Computed values

Formula & Space group & Case & Method & Remark & Result & experiment \\
\hline
CuInSiS₄ & I-4, No. 82 & - & DFT-HSE06 & - & effective mass of electrons 0.29 m₀ & - \\
V₄NbC₄ & I4/m, No. 87 & - & DFT-HSE06 & - & average volume per atom 10.1 Å^3/atom & - \\
V₂Mn₃ & I4/mmm, No. 139 & - & DFT-PBEsol & - & density of states within about 0.2 eV of the Fermi energy 1.073 states/eV per atom; GH 121.3 GPa; Hill-averaged Young's modulus 316.5 GPa; C11 492.1 GPa; C12 162.5 GPa; C13 157.3 GPa & - \\
KRbMg₂Sb₂ & P4mm, No. 99 & - & DFT-r2SCAN & - & lattice parameter a 4.853 angstrom; lattice parameter c 8.442 angstrom; crystallographic density Dx 3.480 g/cm^3; average nearest-neighbor distance 3.176 angstrom; average bond length from K to its 18 closest atoms 4.147 angstrom & - \\
MoO₃ & Pnna, No. 52 & - & HSEsol & - & average volume per atom 13.5 Å^3/atom & MoO3 (Pnma): volume 12.69 Å³/atom (diffraction) \\
WNbMo₄ & P-3m1, No. 164 & - & HISS & - & calculated electronic band gap 0.00 eV & - \\
B2 RhAl & - & - & DFT-r2SCAN & - & average volume per atom 13.2 Å^3/atom & - \\
Ta₄ZnAlN₂ & P-6m2, No. 187 & with the lattice vectors of V₄ZnAlN₂ & DFT-HSE06 & - & calculated electronic band gap 0.00 eV & - \\
cotunnite HfO₂ & - & +2.4% isotropic strain within the (001) plane & DFT-HSE06 & - & calculated electronic band gap 5.09 eV & unstrained HfO2 (monoclinic, P21/c): band gap 6.0 eV (approximate) \\
LuNi2Ge2 & Fmmm & - & DFT-HSE06 & - & average volume per atom 15.5 Å^3/atom & - \\
Rb2ZnF4 & I4/mmm & on the lattice of Rb2CdF4 & DFT-PBEsol & - & calculated smallest valence-to-conduction band gap at the same k-point 5.119 eV & - \\
Sc₂PbSb & R-3m, No. 166 & - & DFT-r2SCAN & - & crystallographic density Dx 6.692 g/cm^3; average nearest-neighbor distance 2.937 angstrom; lattice parameter a 4.034 angstrom; lattice parameter c 22.12 angstrom; mean bond length between the Pb site and its 6 nearest neighbours 3.042 angstrom & - \\
bct Si & I4/mmm, No. 139 & under uniaxial strain of -0.75% in the [001] direction & spline MEAM (force field) & - & strain-induced change in total energy 0.559 meV per atom; uniaxial normal stress (compression negative) -1.172 GPa & - \\
MgZnPoTe & Cc & - & DFT-PBEsol & - & bulk modulus B0 39 GPa & - \\
Ga₂Al₂BP₅ & R3m, No. 160 & +0.5% isotropic strain within the (10-10) plane & DFT-PBEsol & doubtful & static εr 11.5 & - \\
HfVS₂Te₂ & P-3m1, No. 164 & with the lattice vectors of HfSnS₂Te₂ & rVV10+SOC & - & total magnetic moment per atom 0.21 Bohr magnetons per atom & - \\
MgCd4Te5 & I-4 & - & DFT-HSE06 & doubtful: it includes the strain energy of another functional's geometry & heat of formation -0.68 eV atom⁻¹ & - \\
Co₂HfSi₂ & I4/mmm, No. 139 & -1.5% isotropic strain within the (100) plane & DFT-r2SCAN & - & average volume per atom 12.8 Å^3/atom & - \\
LaLu₂In₃ & P4/mmm, No. 123 & - & PET-OMat-S (machine-learned potential) & - & average volume per atom 27.1 Å^3/atom & - \\
Ba₂CaB₂S₆ & C2/m, No. 12 & - & DFT-HSE06 & - & mean nearest-neighbour distance of S 1.814 angstrom & - \\
SrCuSn₂Si & I4mm, No. 107 & - & r2SCAN+rVV10 & - & heat of formation -0.32 eV atom⁻¹ & - \\
Sr₂MnCdO₂Se₂ & Cm, No. 8 & - & WC & doubtful: it includes the strain energy of another functional's geometry & heat of formation -1.80 eV atom⁻¹ & - \\
Sr3PbS4 & P4/mmm & - & DFT-HSE06 & doubtful: it includes the strain energy of another functional's geometry & heat of formation -1.90 eV atom⁻¹ & - \\
RuAuZn2 & P4/mmm & - & DFT (LDA) & - & lowest zone-center optical phonon frequency (negative if imaginary) 107.0 cm⁻¹ & - \\
marcasite-type RuSb₂ & Pnnm, No. 58 & - & DFT-r2SCAN & - & average volume per atom 21.5 Å^3/atom & volume 21.05 Å³/atom (diffraction) \\
AuAg & Pmma, No. 51 & - & EAM (force field) & - & average volume per atom 16.9 Å^3/atom & - \\
CsNaIn₂Br₄ & P2/m, No. 10 & - & BLYP & - & calculated smallest valence-to-conduction band gap at the same k-point 2.131 eV & - \\
GeO2 & Pbca & - & DFT-r2SCAN & - & average volume per atom 9.7 Å^3/atom & GeO2 (P42/mnm): volume 9.23 Å³/atom (diffraction) \\
Ba₂SrIn₂O₆ & C2/m, No. 12 & - & DFT-r2SCAN & - & mean bond length between the In site and its 3 nearest neighbours 1.997 angstrom & - \\
Pt2Mo-type MoNi2 & Immm & - & DFT-r2SCAN & without LO-TO splitting & ω_max(Γ) 259 cm⁻¹ & - \\
Ba₂TcH₇ & Cm, No. 8 & strained +2.25% in shear between [001] and [010] & PET-OMat-S+D3(BJ) (machine-learned potential) & - & strain-induced change in total energy 0.410 meV per atom; σ_shear 0.143 GPa & - \\
AuAgCl₆ & R-3, No. 148 & -1.5% equibiaxial strain in (0001), other strain components zero & DFT-r2SCAN & without LO-TO splitting & ω_max(Γ) 312 cm⁻¹ & - \\